TaS2 (P63/mmc): calculated and measured properties

### Density
| source | value | notes |
|---|---|---|
| DFT (PBE) | 6.01 g/cm³ | calculated |
| DFT (r2SCAN) | 6.61 g/cm³ | calculated |
| DFT (LDA) | 7.61 g/cm³ | calculated |
| r2SCAN+rVV10 | 6.36 g/cm³ | calculated |
| experiment | 6.86 g/cm³ | hexagonal |

### Formation energy
| source | value | notes |
|---|---|---|
| DFT (LDA) | -1.159 eV/atom | calculated |
| DFT (r2SCAN) | -1.2 eV/atom | calculated |
| r2SCAN+rVV10 | -1.182 eV/atom | calculated |
| DFT (PBE) | -1.065 eV/atom | calculated |
| experiment | -354 kJ/mol, or -1.223 eV/atom | formation enthalpy, powder, Kubaschewski's thermochemical tables |

### Plasma energy
| source | value | notes |
|---|---|---|
| r2SCAN+rVV10 | 2.13 eV | calculated |
| a sum over the Fermi surface (r2SCAN on LDA's structure, without spin-orbit coupling) | 3.32 eV | calculated |
| r2SCAN, from the Fermi surface | 2.11 eV | calculated |
| r2SCAN, from the optical spectrum | 2.11 eV | calculated |
| experiment | 2.98 eV | single crystal, in the basal plane, in-plane reflectivity |